fcc La (Fm-3m): theory against experiment

### Density
| source | value | notes |
|---|---|---|
| DFT-PBEsol | 6.814 g/cm³ | calculated |
| DFT-r2SCAN | 6.25 g/cm³ | calculated |
| r²SCAN+rVV10 | 6.48 g/cm³ | calculated |
| DFT-PBE | 6.26 g/cm³ | calculated |
| lab | 6.15 g/cm³ | fcc, 293 K |
| lab | 6.17 g/cm³ | β, 293 K |
| lab | 6.18 g/cm³ | fcc |
| lab | 6.19 g/cm³ | β (fcc, A1), phase stable above 310 C |

### C11
| source | value | notes |
|---|---|---|
| revTPSS | 41.06 GPa | calculated |
| MACE-MPA-0 (machine-learned potential) | 36.63 GPa | calculated |
| PET-OMat-S (machine-learned potential) | 30.43 GPa | calculated |
| DFT (LDA) | 46.44 GPa | calculated |
| PET-OMAD-S (machine-learned potential) | 30.5 GPa | calculated |
| DFT-PBEsol | 42.95 GPa | calculated |
| DFT-PBE | 38.2 GPa | calculated |
| CHGNet 0.3.0 (machine-learned potential) | 17.5 GPa | calculated |
| PET-MAD-S 1.6 (machine-learned potential) | 26.05 GPa | calculated |
| optB88-vdW | 40.57 GPa | calculated |
| DFT-r2SCAN | 30.85 GPa | calculated |
| lab | 34.5 GPa | fcc, single crystal, 298 K, metastable fcc phase |

### C12
| source | value | notes |
|---|---|---|
| optB88-vdW | 23.28 GPa | calculated |
| CHGNet 0.3.0 (machine-learned potential) | 21.08 GPa | calculated |
| revTPSS | 20.54 GPa | calculated |
| PET-OMAD-S (machine-learned potential) | 26.46 GPa | calculated |
| DFT-PBE | 18.49 GPa | calculated |
| DFT-r2SCAN | 18.3 GPa | calculated |
| PET-OMat-S (machine-learned potential) | 16.71 GPa | calculated |
| DFT (LDA) | 20.5 GPa | calculated |
| DFT-PBEsol | 18.53 GPa | calculated |
| MACE-MPA-0 (machine-learned potential) | 16.38 GPa | calculated |
| PET-MAD-S 1.6 (machine-learned potential) | 39.33 GPa | calculated |
| lab | 20.4 GPa | fcc, single crystal, 298 K, metastable fcc phase |

### Volume
| source | value | notes |
|---|---|---|
| PET-OMAD-S (machine-learned potential) | 33.76 Å³/atom | calculated |
| PET-OMat-S (machine-learned potential) | 36.64 Å³/atom | calculated |
| PBE+D3 | 34.7 Å³/atom | calculated |
| AM05 | 35.09 Å³/atom | calculated |
| r²SCAN+D3(BJ) | 35.43 Å³/atom | calculated |
| DFT-r2SCAN | 36.92 Å³/atom | calculated |
| revTPSS | 34.57 Å³/atom | calculated |
| DFT-PBE | 36.8 Å³/atom | calculated |
| DFT (LDA) | 32.15 Å³/atom | calculated |
| optB88-vdW | 35.87 Å³/atom | calculated |
| RPBE | 38.89 Å³/atom | calculated |
| WC | 34.29 Å³/atom | calculated |
| SevenNet-0 (machine-learned potential) | 37.09 Å³/atom | calculated |
| DFT-PBEsol | 33.8 Å³/atom | calculated |
| lab | 37.13 Å³/atom | diffraction |
| lab | 37.03 Å³/atom | diffraction |
| lab | 37.30 Å³/atom | diffraction |

### C44
| source | value | notes |
|---|---|---|
| DFT-PBEsol | 22.51 GPa | calculated |
| DFT-PBE | 19.71 GPa | calculated |
| PET-OMAD-S (machine-learned potential) | 1.39 GPa | calculated |
| DFT-r2SCAN | 14.56 GPa | calculated |
| optB88-vdW | 22.36 GPa | calculated |
| CHGNet 0.3.0 (machine-learned potential) | 9.96 GPa | calculated |
| PET-OMat-S (machine-learned potential) | 15.27 GPa | calculated |
| MACE-MPA-0 (machine-learned potential) | 23.14 GPa | calculated |
| PET-MAD-S 1.6 (machine-learned potential) | 9.09 GPa | calculated |
| DFT (LDA) | 24.47 GPa | calculated |
| revTPSS | 22.08 GPa | calculated |
| lab | 18 GPa | fcc, single crystal, 298 K, metastable fcc phase |

### Band gap
| source | value | notes |
|---|---|---|
| PBEsol+SOC | 0.00 eV | calculated |
| SCAN | 0.00 eV | calculated |
| r²SCAN+SOC | 0.00 eV | calculated |
| optB88-vdW | 0.00 eV | calculated |
| LDA (VWN) | 0.00 eV | calculated |
| PBE+D3 | 0.00 eV | calculated |
| r²SCAN+rVV10 | 0.00 eV | calculated |
| vdW-DF2 | 0.00 eV | calculated |
| DFT (LDA) | 0.00 eV | calculated |
| DFT-PBE | 0.00 eV | calculated |
| DFT-PBEsol | 0.00 eV | calculated |
| DFT-r2SCAN | 0.00 eV | calculated |
| r²SCAN+D4 | 0.00 eV | calculated |
| LAK | 0.00 eV | calculated |
| lab | 0 eV | fcc, a metal, no gap |

### Poisson's ratio
| source | value | notes |
|---|---|---|
| PET-OMat-S (machine-learned potential) | 0.28 | calculated |
| PET-OMAD-S (machine-learned potential) | 0.472 | calculated |
| DFT (LDA) | 0.233 | calculated |
| DFT-PBEsol | 0.231 | calculated |
| DFT-PBE | 0.252 | calculated |
| MACE-MPA-0 (machine-learned potential) | 0.21 | calculated |
| r²SCAN+rVV10 | 0.315 | calculated |
| DFT-r2SCAN | 0.299 | calculated |
| optB88-vdW | 0.276 | calculated |
| lab | 0.28 | fcc, polycrystal, derived from measured elastic moduli |

### Debye temperature
| source | value | notes |
|---|---|---|
| MACE-MPA-0 (machine-learned potential) | 161 K | calculated |
| PET-OMat-S (machine-learned potential) | 132.2 K | calculated |
| PET-OMAD-S (machine-learned potential) | 51.11 K | calculated |
| DFT-r2SCAN | 128.5 K | calculated |
| DFT-PBEsol | 163.2 K | calculated |
| optB88-vdW | 154.9 K | calculated |
| DFT-PBE | 153.3 K | calculated |
| r²SCAN+rVV10 | 135.8 K | calculated |
| DFT (LDA) | 168.7 K | calculated |
| lab | 142 K | β, fcc |

### Lattice constant a
| source | value | notes |
|---|---|---|
| DFT-PBEsol | 5.135 Å | calculated |
| DFT-r2SCAN | 5.281 Å | calculated |
| DFT-PBE | 5.279 Å | calculated |
| lab | 5.291 Å | diffraction |
| lab | 5.305 Å | cubic |
| lab | 5.303 Å | β, fcc, above 310 C |
| lab | 5.3 Å | fcc |

### Bulk modulus
| source | value | notes |
|---|---|---|
| WC | 26.98 GPa | calculated |
| vdW-DF2 | 27.53 GPa | calculated |
| revTPSS | 27.38 GPa | calculated |
| r²SCAN+rVV10 | 24 GPa | calculated |
| DFT-PBEsol | 26.85 GPa | calculated |
| DFT-r2SCAN | 22.36 GPa | calculated |
| PET-OMat-S (machine-learned potential) | 21.36 GPa | calculated |
| MACE-MPA-0 (machine-learned potential) | 23.13 GPa | calculated |
| AM05 | 27.85 GPa | calculated |
| PET-OMAD-S (machine-learned potential) | 27.81 GPa | calculated |
| optB88-vdW | 29.05 GPa | calculated |
| optB86b-vdW | 25.97 GPa | calculated |
| DFT-PBE | 25 GPa | calculated |
| DFT (LDA) | 28.88 GPa | calculated |
| lab | 24.8 GPa | fcc |
| lab | 23.1 GPa | fcc |